First-principles data

Crystal & Symmetry & System & Method & Remark & Result & observed \\
\hline
NbV$_3$Mo$_2$Si$_2$ & Pmm2 & +1% uniaxial deformation along [010] & r2SCAN meta-GGA & - & DOS within ~0.2 eV of E$_F$ 0.613 states/eV per atom; E$_{strained}$ − E$_{unstrained}$ 1.584 meV atom⁻¹; tension-positive uniaxial stress 3.511 GPa & - \\
Ca$_4$RhAg$_3$ & R-3m & - & DFT-LDA & - & DOS within ~0.2 eV of E$_F$ 0.475 states/eV per atom & - \\
SrNi$_2$Pb$_2$ & I4/mmm & - & vdW-DF3-opt2 & - & DOS within ~0.2 eV of E$_F$ 0.652 states/eV per atom & - \\
niobium(IV) sulfide & R-3m & -1% uniaxial deformation along [11-20] & SCAN+rVV10 & - & DOS within ~0.2 eV of E$_F$ 0.590 states/eV per atom; ⟨v$_F$⟩ 4.505 10⁵ m/s & - \\
ZrNi$_3$Ge$_2$Si$_2$ & Pm & - & r2SCAN meta-GGA & - & DOS within ~0.2 eV of E$_F$ 0.368 states/eV per atom & - \\
Sr2WTiO6 & C2/m & -0.8% uniaxial strain along [100] & HSE06 hybrid DFT & - & DOS within ~0.2 eV of E$_F$ 0.240 states/eV per atom; E$_{strained}$ − E$_{unstrained}$ 0.590 meV atom⁻¹; tension-positive uniaxial stress -1.950 GPa & - \\
BaAu$_2$Al$_2$ & P4/nmm & under an applied pressure of 2 GPa & TM & - & DOS within ~0.2 eV of E$_F$ 0.604 states/eV per atom & - \\
CaMn2P2 & I4/mmm & +1% biaxial strain in the (001) plane, other dimensions held & GGA-PBEsol & - & DOS within ~0.2 eV of E$_F$ 0.745 states/eV per atom; spin polarisation of the electronic states near the Fermi level -40.06 %; highest spin moment of any atom 0.999 μB; magnetocrystalline anisotropy energy (positive for an easy axis) 0.041 meV atom⁻¹; magneto-crystalline anisotropy energy (MAE) per volume (positive values favour an easy axis) 0.446 MJ/m³; orbital moment of the most magnetic element 0.010 μB & CaMn2P2 (P-3m1): ordered moment 4.2 μB (for Mn, give or take 0.5, at a low temperature, by neutron diffraction, on a single crystal) \\
CeGa & Cmcm & - & optB88-vdW+SOC & - & DOS within ~0.2 eV of E$_F$ 3.246 states/eV per atom; highest spin moment of any atom 0.735 μB; max. abs. orbital moment on a single atom 0.455 μB & - \\
K$_2$Li$_2$CuPdS$_4$ & Cm & - & optB88-vdW & - & DOS within ~0.2 eV of E$_F$ 0.249 states/eV per atom & - \\
Nb$_2$Mn$_4$GeSi & P4/mmm & - & BEEF-vdW & - & DOS within ~0.2 eV of E$_F$ 0.874 states/eV per atom; spin polarisation of the electronic states near the Fermi level -67.84 %; highest spin moment of any atom 0.485 μB & - \\
PrNi$_5$ & P6/mmm & +2.4% (0001) biaxial strain & GGA-PBEsol & doubtful: the cells may differ in a second way, such as a distortion that only some of them made, so their differences needn't come from the stated change & DOS within ~0.2 eV of E$_F$ 2.513 states/eV per atom & - \\